Calculated properties

Formula & Symmetry & System & Functional & Result & measured \\
\hline
CaFeScO4 & P21/m & - & r2SCAN+U & volume 11.2 A^3/atom & - \\
LiGaTiGeO6 & P1 & - & DFT (r2SCAN) & ΔH$_f$ -2.38 eV per atom & - \\
Zr$_3$B$_4$N & R$\bar{3}$m & - & DFT (PBEsol) & mass per unit volume 6.53 g/cm3; energy relative to competing phases 35 meV per atom; D(E$_F$) 0.23 per eV per atom & - \\
NaBeSb & P63/mmc & - & hybrid DFT (HSE06) & calculated smallest direct gap 2.13 eV & - \\
MgSi$_{12}$C$_{12}$ & P$\bar{6}$m2 & - & hybrid DFT (HSE06) & calculated smallest direct gap 2.77 eV & - \\
LiBTe$_2$ & I$\bar{4}$2d & - & HSE06, of the electrons alone, at long wavelengths & n$_{max}$ − n$_{min}$ 0.014; optical refractive index 2.640 & - \\
Mg3Cd5Se16 & R-3 & temperature: 600, bands: hse06, carriers: holes, doping: 19 & perturbation theory (r2SCAN) & ε$_∞$ used in AMSET 7.9 & - \\
K$_6$Mg$_3$As$_4$S$_{12}$ & I$\bar{4}$3d & temperature: 300 & Boltzmann equation in r2SCAN & directionally averaged lattice contribution to the thermal conductivity at 300 K (DFT, r2SCAN) 0.37 W m-1 K-1; r2SCAN BTE phonon thermal conductivity κ$_{ph}$ in the direction of poorest heat conduction at 300 K 0.37 W m-1 K-1; ratio of maximum to minimum directional lattice thermal conductivity at 300 K from the Boltzmann transport equation with the r2SCAN functional 1.00; mean relative spectral width of the phonon modes at 300 K from Boltzmann transport theory at the r²SCAN level 6.85 %; fraction of the phonon thermal conductivity carried by interband tunneling at 300 K (r2SCAN BTE) 61.46 % & - \\
Mn$_2$SnO$_6$ & P$\bar{3}$1m & - & r2SCAN+U & calculated band-gap energy 1.41 eV & - \\
ScAlB$_4$ & P6/mmm & - & DFT (r2SCAN) & volume 9.2 A^3/atom & - \\
AlN (aluminum nitride) & F$\bar{4}$3m & - & Slack's formula on r2SCAN's elastic constants & phonon thermal conductivity at T = 300 K (Slack model) 120.2 W m-1 K-1 & AlN (wurtzite, P63mc): thermal conductivity 2.5 W/(cm K) (single crystal, 300 K) \\
Ca$_6$FeN$_5$ & R3c & (10$\bar{1}$7) face & DFT (r2SCAN) & E$_{surf}$ 0.92 J/m^2 & - \\
Co$_4$Cr$_2$O$_9$ & P$\bar{3}$c1 & (0001) face & DFT (r2SCAN) & E$_{surf}$ 1.87 J/m^2 & - \\
LaNbO$_4$ (lanthanum niobate) & Cmc2$_1$ & - & r2SCANh & calculated smallest direct gap 4.47 eV; calculated E$_g$ (with SOC) 4.28 eV; mass per unit volume 6.02 g/cm3; energy relative to competing phases 33 meV per atom & LaNbO4 (monoclinic fergusonite, C2/c): band gap 4.35 eV (powder, UV-vis diffuse reflectance); LaNbO4 (monoclinic, C2/c): density 5.906 g/cm³ (powder, X-ray density, XRD unit cell) \\
Li2MgSn2Te4 & R-3m & - & hybrid DFT (HSE06) & calculated band-gap energy 1.04 eV & - \\
CdBiSb & P1 & - & r2SCAN+rVV10 & mass per unit volume 8.46 g/cm3; energy relative to competing phases 116 meV per atom; cohesive energy (E$_{coh}$) 2.14 eV per atom; D(E$_F$) 0.38 per eV per atom & - \\
MgCd$_3$Si$_4$P$_8$ & Cc & gap: HSE06, wavelength: 589, thickness: 500 & an independent-particle absorption spectrum (r2SCAN, shifted to HSE06's gap) & calculated absorption onset offset E$_{onset}$ − E$_g$ 0.46 eV; index of refraction at 589 nm 3.23; Δn at 589 nm 0.059 & - \\
Cu$_7$Ge$_2$ & P$\bar{6}$2m & - & DFT (r2SCAN) & volume 12.5 A^3/atom & - \\
Be2SnGeP4 & I-4 & - & HSE06 with spin-orbit coupling where it matters, averaged at 300 K, over all directions & avg. m$_h$* at the HSE06 level 0.40 m₀ & - \\
Mg$_2$CdZnSe$_4$ & I$\bar{4}$2m & - & hybrid DFT (HSE06) & calculated smallest direct gap 2.72 eV; calculated E$_g$ (with SOC) 2.58 eV & - \\
In2Po2O7 & Fd-3m & - & r2SCANh & magnetic moment per atom 0.00 Bohr magnetons per atom & - \\
BiRuTe & P2$_1$/c & - & rev-vdW-DF2 & mass per unit volume 10.23 g/cm3; energy relative to competing phases 7 meV per atom & - \\
SrLa$_5$BiSe$_7$ & P1 & - & DFT (r2SCAN) & magnetic moment per atom 0.00 Bohr magnetons per atom & - \\
Pd5Cu2In2 & Cmcm & (100) surface & DFT (r2SCAN) & E$_{surf}$ 1.44 J/m^2 & - \\